First-principles data

In the lab, TaCl4 (C2/m) shows a formation enthalpy of -1.461 eV/atom (monoclinic, 298 K).
Q: What does optB88-vdW give for TaCl4 (C2/m)?
A: The formation energy is -1.57 eV/atom.

When Li2O (Fm-3m) is measured, the Young's modulus is 140 GPa (ceramic), the C11 is 216 GPa and the C12 is 21.5 GPa (300 K, inelastic neutron scattering).
Task: estimate the BLYP result for alpha-lithia.
Answer: isotropic shear modulus 67.6 GPa, isotropic Young's modulus 158 GPa, isotropic Poisson's ratio 0.165, elastic constant C11 203 GPa, elastic constant C12 16.2 GPa and elastic constant C13 16.2 GPa

Q: What does B3LYP give for NaBa2Cu3S5 (C2/m, #12)?
A: The lattice constant a is 16.909 Å, the lattice constant b is 5.660 Å, the lattice constant c is 10.585 Å and the cell angle β is 98.46 degrees.

When HfNiSn (F-43m) is measured, a = 6.083 Å (quoted from Jeitschko).
Task: estimate the rVV10 result for half-Heusler HfNiSn (F-43m).
Answer: lattice constant a 6.156 Å

Q: What does HSE give for Cs2HgSe2 (Pbam, #55)?
A: The formation energy is -1.00 eV/atom.

Q: What does vdW-DF2 give for AlTi4N3 (P63/mmc)?
A: The elastic constant C33 is 332 GPa, the elastic constant C44 is 139 GPa and the elastic constant C66 is 134 GPa.

In the lab, MnSiO3 (rhodonite, P-1) shows a formation enthalpy of -1321.6 kJ/mol, or -2.7395 eV/atom (298.15 K).
Task: estimate the revPBE+D3 result for manganese metasilicate clinopyroxene (remark: D3 may have made this false).
Answer: formation energy -2.23 eV/atom

Experiment gives MnCr2S4 (Fd-3m) an ordered moment of 4.7 μB (powder, for Mn, 4.2 K, neutron diffraction) and an ordered moment of 3 μB (for Cr, at 4.2 K, by neutron diffraction).
Q: What does MS2 give for joegoldsteinite (manganese thiochromite)?
A: The spin moment of Mn is 4.06 μB and the spin moment of Cr is 2.58 μB.

In the lab, ZrSi (Pnma) shows a formation enthalpy of -35.3 kcal/mol, or -0.765 eV/atom (B27, 298 K).
Task: estimate the rev-vdW-DF2 result for FeB-type zirconium monosilicide.
Answer: formation energy -0.95 eV/atom

Q: What does r²SCAN+D4 give for CuHg(SeO3)2 (P21/c)?
A: The spin moment of Cu is 0.68 μB.

Experiment gives AuSn (P63/mmc) a formation enthalpy of -30.5 kJ/mol (at 273 K, by metal solution calorimetry).
Q: What does r²SCAN+D4 give for delta-AuSn (P63/mmc, #194)?
A: The formation energy is -0.13 eV/atom.

In experiments on CoCl2 (R-3m), the formation enthalpy is -312.5 kJ/mol (hexagonal, 298 K).
Q: What does BEEF-vdW give for CdCl2-type cobalt dichloride?
A: The formation energy is -0.74 eV/atom.

Experimentally, InSb2Se4Br (C2/m) has a volume of 27.35 Å³/atom (293 K, diffraction).
Q: What does BLYP give for InSb2Se4Br (C2/m) (remark: it relaxed far from the starting structure)?
A: The volume is 52.0 Å³/atom.

Q: What does r²SCAN0 give for KAl3(SO4)2(OH)6 (R-3m)?
A: The elastic constant C33 is 70.9 GPa, the elastic constant C44 is 45.2 GPa and the elastic constant C66 is 74.3 GPa.

Experimentally, Ni2VGa (Fm-3m) has a = 5.806 Å (diffraction).
Q: What does vdW-DF3-opt2 give for Heusler Ni2VGa?
A: The lattice constant a is 5.762 Å.

Measurements on CsSmCdSe3 (Cmcm) find a band gap of 2.47 eV (single crystal, (010) face).
Task: estimate the HISS result for CsSmCdSe3 (Cmcm) (on the r2SCAN+rVV10 structure) (remark: 4f levels left out).
Answer: calculated band gap 3.40 eV